SevenNet-0 (machine-learned potential) gives rhombohedral ScBi<sub>2</sub>RuO<sub>6</sub> (R3) a cell volume per atom of 13.4 Å3/atom. PBE predicts that orthorhombic K<sub>4</sub>Sb<sub>2</sub>O<sub>5</sub> (Amm2) has a cell volume per atom of 21.7 Å3/atom. LDA predicts that tetragonal PbSnSSe (P4/mmm) has a cell volume per atom of 25.1 Å3/atom. As measured, ScIr2 (Fd-3m) has a volume of 16.53 Å³/atom (diffraction). PBEsol gives C15 ScIr<sub>2</sub> a cell volume per atom of 16.4 Å3/atom. PET-OMat-S (machine-learned potential) predicts that monoclinic PtPdSi<sub>2</sub> (P2<sub>1</sub>/m) (uniaxially strained by -1.2% along [001]) has a cell volume per atom of 15.2 Å3/atom. PBE gives La2FeAlO6 (P4/mmm) (at 10 GPa) a cell volume per atom of 10.8 Å3/atom. PET-MAD-S 1.6 (machine-learned potential) gives rhombohedral ScInGa<sub>2</sub>O<sub>6</sub> (R3) a cell volume per atom of 10.8 Å3/atom. PET-OMAD-S (machine-learned potential) gives orthorhombic PbZnSTe (Pmmn) a cell volume per atom of 24.0 Å3/atom. PBEsol gives monoclinic Ta<sub>3</sub>VO<sub>10</sub> (Pm) (biaxially strained by +0.8% in the (001) plane) (remark: doubtful: the cells may differ in a second way, such as a distortion that only some of them made, so their differences needn't come from the stated change) a cell volume per atom of 13.5 Å3/atom. As measured, HfSiS (P4/nmm) has a volume of 16.52 Å³/atom (diffraction). PBE predicts that tetragonal HfSiS (P4/nmm) has a cell volume per atom of 16.7 Å3/atom. MACE-MPA-0 (machine-learned potential) predicts that BeZnSTe (Cm) has a cell volume per atom of 21.1 Å3/atom. MACE-MPA-0 (machine-learned potential) gives orthorhombic ZnSiN2 (Pna21) (+0.8% biaxial strain in the (010) plane) a cell volume per atom of 10.7 Å3/atom. PBEsol gives orthorhombic NaLaTi<sub>2</sub>O<sub>6</sub> (sodium lanthanum titanate) (Amm2) a cell volume per atom of 11.6 Å3/atom. PBE predicts that tetragonal Y<sub>2</sub>O<sub>2</sub>Te (yttrium oxytelluride) (I4/mmm) has a cell volume per atom of 19.4 Å3/atom. PBEsol predicts that orthorhombic SrCaCo<sub>2</sub>O<sub>5</sub> (Pmmm) (biaxially strained by -0.8% in the (001) plane) has a cell volume per atom of 11.4 Å3/atom. Experimentally, unstrained ZnS (10-layer polytype, P63mc) has a volume of 19.76 Å³/atom (diffraction). Stillinger-Weber (force field) gives 10H-zinc sulphide (uniaxially strained by +4.5% along [0001]) a cell volume per atom of 20.1 Å3/atom. LDA predicts that orthorhombic TiTa<sub>2</sub>Si<sub>6</sub> (C222) (uniaxially strained by -2% along [010]) has a cell volume per atom of 13.7 Å3/atom. PBEsol gives orthorhombic Au<sub>3</sub>Ag<sub>3</sub>Sn<sub>2</sub> (Pmm2) (uniaxially strained by +0.8% along [010]) a cell volume per atom of 18.9 Å3/atom. PBEsol gives CuPt-ordered InP<sub>0.5</sub>As<sub>0.5</sub> (R3m) a cell volume per atom of 26.8 Å3/atom. Experimentally, Si3N4 (P63/m) at ambient pressure has a volume of 10.40 Å³/atom (295 K, diffraction). PBEsol predicts that beta-silicon nitride (at 4 GPa, initial structure P63) has a cell volume per atom of 10.3 Å3/atom. PBEsol gives hexagonal BaSnS<sub>3</sub> (P6<sub>3</sub>/mmc) a cell volume per atom of 25.1 Å3/atom. PBEsol predicts that monoclinic HfMo<sub>2</sub>TiO<sub>8</sub> (P2/m) has a cell volume per atom of 11.3 Å3/atom. PBE predicts that tetragonal ordered Sc<sub>0.5</sub>In<sub>0.5</sub>N (P4/mmm) (P = 1.5 GPa) has a cell volume per atom of 12.2 Å3/atom. Measurements on CsCdBr3 (P63mc) find a volume of 34.87 Å³/atom (293 K, diffraction). PET-OMAD-S (machine-learned potential) predicts that CsCdBr3 (P63/mmc) has a cell volume per atom of 33.7 Å3/atom. In the lab, BPO4 (P3121) shows a volume of 9.48 Å³/atom (diffraction). PBE+D3(BJ) predicts that orthorhombic BPO<sub>4</sub> (boron phosphate) (I222) has a cell volume per atom of 11.7 Å3/atom. r2SCAN predicts that tetragonal ordered MgS<sub>0.8</sub>Se<sub>0.2</sub> (I-4m2) has a cell volume per atom of 23.3 Å3/atom. GFN1-xTB (tight binding) gives orthorhombic ordered Si<sub>0.125</sub>Ge<sub>0.875</sub> (Pmm2) (biaxially strained by +1% in the (001) plane) a cell volume per atom of 24.3 Å3/atom. AM05 predicts that rhombohedral SrAg<sub>4</sub>CTe (R3m) has a cell volume per atom of 20.5 Å3/atom. PBE gives monoclinic HfWO<sub>5</sub> (Pm) a cell volume per atom of 13.9 Å3/atom. PBEsol predicts that hexagonal Ti<sub>6</sub>AlSiC<sub>4</sub> (P-6m2) (biaxially strained by +3% in the (0001) plane) has a cell volume per atom of 12.6 Å3/atom. rev-vdW-DF2 gives trigonal Si<sub>2</sub>SeCTe<sub>5</sub> (P3m1) (P = 1 GPa) a cell volume per atom of 24.0 Å3/atom. PET-OMat-S (machine-learned potential) predicts that orthorhombic Li<sub>2</sub>Ag<sub>2</sub>Sn<sub>2</sub>Sb<sub>3</sub>As (Fmm2) has a cell volume per atom of 27.2 Å3/atom.